Calculated properties

Compound	Space group	Theory	Remark	Formation enthalpy [eV atom⁻¹]	experimental value
trigonal RbNaZnF6	P312, no. 149	optPBE-vdW	doubtful: a missing or small moment may come from starting with too little spin, or none	-2.10	-
NaCl	Cmcm	PET-OMat-S (machine-learned potential)	doubtful: it includes the strain energy of another functional's geometry	-1.88	NaCl (Fm-3m): formation enthalpy -411.2 kJ/mol (298 K, Kubaschewski thermochemical tables)
rhombohedral Cs4BeBi2	R-3m, no. 166	DFT (LDA)	-	-0.34	-
YCuAg	Cmcm	DFT-PBEsol	-	-0.25	-
Cs3F2I	P-3m1	DFT-r2SCAN	-	-2.48	-
Sr2CaSSe2	C2/c	DFT-PBEsol	-	-2.10	-
rhombohedral Ti2NP	R3m, no. 160	DFT-PBEsol	-	-1.55	-
tetragonal VRuCu2	P4/mmm, no. 123	DFT-HSE06	-	0.01	-
orthorhombic CuAlO2 (copper(I) aluminate)	Pna21, no. 33	DFT-r2SCAN	-	-2.09	-
orthorhombic Y2S2Se	Immm, no. 71	DFT-r2SCAN	-	-2.37	-
tetragonal K2MgGeTe4	I-42m, no. 121	DFT-r2SCAN	-	-0.86	-
orthorhombic Cu5Al	Cmmm, no. 65	DFT-PBEsol	-	-0.13	-
trigonal Ca2OsO6	P-3, no. 147	DFT-PBEsol	-	-1.96	-
monoclinic CuBi3O6	P2/m, no. 10	DFT (LDA)	doubtful: it includes the strain energy of another functional's geometry	-1.33	-
hexagonal Ti4GaSn	P-6m2, no. 187	PET-MAD-S 1.6 (machine-learned potential)	-	-0.41	-
rhombohedral InGa3Al3Sb7	R3m, no. 160	DFT (LDA)	doubtful: it includes the strain energy of another functional's geometry	-0.14	-